As measured, KTiO(AsO4) (Pna21) has an optical gap of 3.22 eV (along b, polarized transmission). With HSE06+D3, we obtain for KTA (potassium titanyl arsenate) a theoretical direct band gap of 4.96 eV.

With HSEsol, we obtain for Bi2I4O13 in P212121 a theoretical direct band gap of 4.45 eV.

Calculations on Cs2Ag2TiS4 in P42/mcm (on the r2SCAN+rVV10 structure) with DD-r²SCANH with spin-orbit coupling yield a theoretical direct band gap of 3.54 eV.

With LC-ωPBE, we obtain for ilmenite-type nickel(II) titanate (at the r2SCAN+U geometry) a theoretical direct band gap of 9.57 eV.

Calculations on tremolite (Ca2Mg5Si8O22(OH)2) with HSE06 yield a theoretical direct band gap of 6.85 eV.

Measurements on Li(H2SeO3)(HSeO3) (Pc) find an optical gap of 4.9 eV (single crystal, 293 K, optical absorption edge). Calculations on Li(H2SeO3)(HSeO3) (lithium trihydrogen selenite) in Pc (r2SCAN-optimized structure) with an optimally tuned hybrid with spin-orbit coupling yield a theoretical direct band gap of 7.34 eV.

Calculations on otavite (CdCO3) in R-3c with LDA yield a theoretical direct band gap of 3.87 eV.

With CAM-B3LYP, we obtain for PdSe (palladium(II) selenide) in P42/mbc (r2SCAN-optimized structure) a theoretical direct band gap of 3.41 eV.